Computed values

According to LAK, CdZn2PAs [P4mm, no. 99] (constrained to the PbZn2PAs lattice) has an electronic DOS in a window of about ±0.2 eV centered on the Fermi energy of 0.190 states/eV per atom.
At the LDA level, a sheet of BiSbSTe2 (-0.5% biaxial strain in its plane) shows a calculated bandgap energy of 0.74 eV.
At the HSEsol level, BaPbTi2O6 [I4mm, no. 107] (under biaxial strain of +1.6% in the (001) plane) shows a calculated lowest direct bandgap of 3.386 eV.
At the LDA level, magnesium chromite [Cmc21, no. 36] (+1% [001] uniaxial strain) (remark: doubtful) shows an effective mass of electrons of 3.16 mₑ.
At the LDA level, H4ScNF4 [I4/mcm, no. 140] (under an applied pressure of 2 GPa) shows an effective mass of electrons of 0.58 mₑ.
At the PBEsol level, Na3MnCPO7 [P21/m, no. 11] (+2% [001] uniaxial strain) (remark: doubtful) shows a direction-averaged hole mass mh (harmonic mean) of 1.992 mₑ.
At the PBE level, PbRuO3 [Pm-3m, no. 221] shows an electronic DOS in a window of about ±0.2 eV centered on the Fermi energy of 0.505 states/eV per atom, a spin polarization ratio near the Fermi energy of -9.53 % and a maximum atom-resolved spin moment of 0.887 μB.
At the rigid-ion Morse (force field) level, SiZrO4 [P-4m2] (at 3 GPa) shows an atomic volume of 10.4 A^3/atom. When SiZrO4 (I41/amd) at ambient pressure is measured, the volume is 10.90 Å³/atom (diffraction).
According to PBEsol, cubic CuRh2O4 (under biaxial strain of -0.5% in the (001) plane) has an atomic volume of 11.0 A^3/atom. Experiment gives unstrained CuRh2O4 (I41/amd) a volume of 10.76 Å³/atom (295 K, diffraction).
At the PET-MAD-S 1.6+D3(BJ) (machine-learned potential) level, ordered In0.25Al0.75P [R3m, no. 160] (under biaxial strain of -0.75% in the (10-10) plane) shows an atomic volume of 21.3 A^3/atom.
At the rev-vdW-DF2 level, nickel phosphorus trisulfide [C2/m, no. 12] (under biaxial strain of +0.5% in the (001) plane) shows a direction-averaged hole mass mh (harmonic mean) of 0.772 mₑ, a maximum atom-resolved spin moment of 1.042 μB, an E_strain of 0.420 meV atom⁻¹ and an average in-plane stress (tensile positive) of 0.884 GPa. Experimentally, unstrained NiPS3 (monoclinic layered honeycomb, C2/m) has an ordered moment of 1.05 μB (for Ni, quoted from earlier experiment).
At the PBE level, ordered Ba0.5Sr0.5F2 [Pmn21, no. 31] (+1.2% shear, axes [010] and [100]) shows an E_strain of 0.201 meV atom⁻¹ and a shear stress τ of 0.307 GPa.